Computed values

| compound | space group | case | theory | remark | result | measured |
|---|---|---|---|---|---|---|
| powellite (calcium molybdenum oxide) | - | Ir_Ca, site fraction 1/8 | DD-RSH-CAM | - | theoretical width of the largest electronic gap close to EF 4.435 eV; theoretical HOMO-LUMO energy gap ΔEHL 4.435 eV; net spin magnetization integrated over the cell 3 Bohr magnetons; largest atomic spin magnetic moment 2.405 Bohr magnetons | undoped CaMoO4 (tetragonal scheelite, I41/a): band gap 4.5 eV (single crystal, optical absorption) |
| Mg3Cd2Zn3O8 | P3m1 | neutral O vacancy (site 6 of 8), 64-atom cell | DFT-HSE06 | - | theoretical width of the largest electronic gap close to EF 1.075 eV; theoretical HOMO-LUMO energy gap ΔEHL 1.075 eV | - |
| Mg6W3O14N | P1 | far pair | PBE0 | - | theoretical width of the largest electronic gap close to EF 3.572 eV; theoretical HOMO-LUMO energy gap ΔEHL 3.572 eV; net spin magnetization integrated over the cell 2 Bohr magnetons; largest atomic spin magnetic moment 0.683 Bohr magnetons | - |
| SrZrN2 | R-3m | - | r2SCAN+rVV10 | - | theoretical width of the largest electronic gap close to EF 0.585 eV; theoretical HOMO-LUMO energy gap ΔEHL 0.585 eV | - |
| Cs2NiCl5 | I4mm | neutral Cl vacancy (site 1 of 2), 32-atom cell | DFT-HSE06 | doubtful | theoretical width of the largest electronic gap close to EF 1.016 eV | - |
| Pb3O4 | Pbam | Zn substituting for Pb (site 2 of 2), 1 in 12 | BEEF-vdW | doubtful: this method may have relaxed the cell to another structure than the given one | theoretical width of the largest electronic gap close to EF 1.192 eV; theoretical HOMO-LUMO energy gap ΔEHL 1.192 eV | undoped Pb3O4 (P42/mbc): band gap 2.1 eV (diffuse reflectance spectroscopy) |
| Ga2AlBAs4 | Cm | C_As (site 1 of 4), site fraction 1/36 | r2SCAN+D3(BJ) | - | theoretical width of the largest electronic gap close to EF 0.843 eV; theoretical HOMO-LUMO energy gap ΔEHL 0.000 eV | - |
| MgHg4Se5 | F222 | As_Se (site 1 of 3), site fraction 1/15 | DFT-HSE06 | - | theoretical width of the largest electronic gap close to EF 0.209 eV; theoretical HOMO-LUMO energy gap ΔEHL 0.000 eV | - |
| H2InAsO5 | P-1 | Pb_In, site fraction 1/4 | DFT-HSE06 | - | theoretical width of the largest electronic gap close to EF 2.249 eV; theoretical HOMO-LUMO energy gap ΔEHL 0.000 eV | - |
| Cd5Hg3Se6Te2 | P1 | - | DFT-HSE06 | - | theoretical width of the largest electronic gap close to EF 0.697 eV; theoretical HOMO-LUMO energy gap ΔEHL 0.697 eV | - |
| beta-BiI | C2/m | neutral I vacancy (site 1 of 2), 24-atom cell | DFT (LDA) | - | theoretical width of the largest electronic gap close to EF 0.454 eV; theoretical HOMO-LUMO energy gap ΔEHL 0.000 eV | undoped BiI (C2/m): band gap 0.09 eV (ARPES) |
| Mg3Ga2Si3N8 | P-4 | Al_Ga (site 1 of 2), site fraction 1/4 | DFT-HSE06 | - | theoretical width of the largest electronic gap close to EF 4.169 eV; theoretical HOMO-LUMO energy gap ΔEHL 4.169 eV | - |
| orthorhombic SiS2 | Ibam | Ga substituting for Si, 1 in 12 | GAM | - | theoretical width of the largest electronic gap close to EF 2.829 eV; theoretical HOMO-LUMO energy gap ΔEHL 0.000 eV | - |
| Zn4SSe3 | P-43m | Sb_S, site fraction 1/4 | DFT-HSE06 | - | theoretical width of the largest electronic gap close to EF 2.013 eV; theoretical HOMO-LUMO energy gap ΔEHL 0.000 eV | - |
| chalcopyrite zinc silicon diarsenide | I-42d | - | DD-RSH-CAM | - | theoretical width of the largest electronic gap close to EF 1.704 eV; theoretical HOMO-LUMO energy gap ΔEHL 1.704 eV | band gap 1.7 eV (chalcopyrite, 300 K, direct) |
| zinc-blende InP | F-43m | Er substituting for In, 1 in 16 | DFT-HSE06 | doubtful | theoretical width of the largest electronic gap close to EF 1.557 eV | undoped InP (cubic (-43m), F-43m): band gap 1.35 eV |